First-principles data

When cubic calcium titanium trioxide is calculated with MACE-MPA-0 (machine-learned potential), the K_0 is 180 GPa. In the lab, CaTiO3 (Pnma) shows a bulk modulus of 171 GPa (high-pressure diffraction).
We ran r²SCAN on GaInS₃ in R3c (+1.5% biaxial strain in the (0001) plane) and found that its calculated bandgap is 0.70 eV. In experiments on unstrained GaInS3 (P61), the band gap is 2.73 eV (imaging spectroscopic ellipsometry).
We ran PBE0@PBE on BiKO₂ in R3̄m (on the lattice of RbBiO2) and found that its calculated direct gap E_g,dir is 3.550 eV.
We ran MACE-MPA-0 (machine-learned potential) on CCr₂HfN₂ in I4/mmm (remark: not the ground state) and found that its mean atomic volume is 10.1 Å^3/atom.
When Al₂CuIrSc₄ in R3̄m is calculated with GGA-PBE, the heat of formation is -0.54 eV/atom.
We ran GGA-PBE on CoFe₂MnNi₈ in P4/mmm (-4.5% uniaxial strain along [001], other dimensions held) and found that its avg. NN distance r_NN is 2.446 Å, its min. Fe–1NN distance is 2.439 Å and its maximum first-shell bond length around iron is 2.505 Å.
We ran PET-MAD-S 1.6+D3(BJ) (machine-learned potential) on Br₂F₂LiSb in Pmn2₁ and found that its mean atomic volume is 20.7 Å^3/atom.
When MnS₄Sr₂ in I4/mmm is calculated with WC, the calculated bandgap is 0.00 eV.